| Formula | Symmetry | Case | Method | Remark | Result | expt. |
|---|---|---|---|---|---|---|
| Al3BP4 | P-43m | - | SevenNet-l3i5 (machine-learned potential) | - | transverse speed of sound in a polycrystal 4.371 km/s; elastic Debye temperature 557.9 K | - |
| Na2NbO6Ta | R3, #146 | neutral niobium-site vacancy (V(Nb)), 40-atom cell, chemical potentials of the pure elements | AM05 | doubtful: it includes the strain energy of another functional's geometry | formation energy 17.2 eV | - |
| S2W | P6_3/mmc, #194 | atomically thin sheet, 3-layer | HSE06@PBE | - | electron affinity 3.7 eV | S2W (R3m): electron affinity 3.62 eV (film, 1 layer, inverse photoemission with UPS) |
| PW | P6_3mc, #186 | (10-10) surface plane, d_slab = 10.4 Å | WC | doubtful: it includes the strain energy of another functional's geometry | surface energy 0.1 J/m² | - |
| F6Rb2Si | Fm-3m, #225 | - | r2SCAN meta-GGA | - | volume 16 Å³ per atom | - |
| ScBi2SbTe6 | - | Pb substituting for Bi (site 2 of 2) in a sheet, 1 in 4 | DFT (PBE) | doubtful | work function 4.9 eV | - |
| As4Li4NiPd | C2/m, #12 | (100) surface plane, d_slab = 12.6 Å | PW91 | - | work function 3.4 eV | - |
| AsIn5PSb3 | R3m, #160 | - | MACE-MPA-0 (machine-learned potential) | - | bulk modulus 45 GPa | - |